In the lab, Co (cubic close-packed (fcc), nanocrystalline, Fm-3m) shows an ordered moment of 1.8 μB (film, 21.6 nm, for Co, 300 K, SQUID magnetometry). PBEsol predicts that cubic cobalt (Fm-3m) (spins alternating (111) planes) has a DOS near EF (about ±0.4 eV) of 2.166 states/eV per atom and a largest local spin magnetic moment μ_spin of 0.000 Bohr magnetons.

PBEsol predicts that a sheet of Nb2Pt2S4Te3Se (remark: doubtful) has a workfunction of 4.56 eV.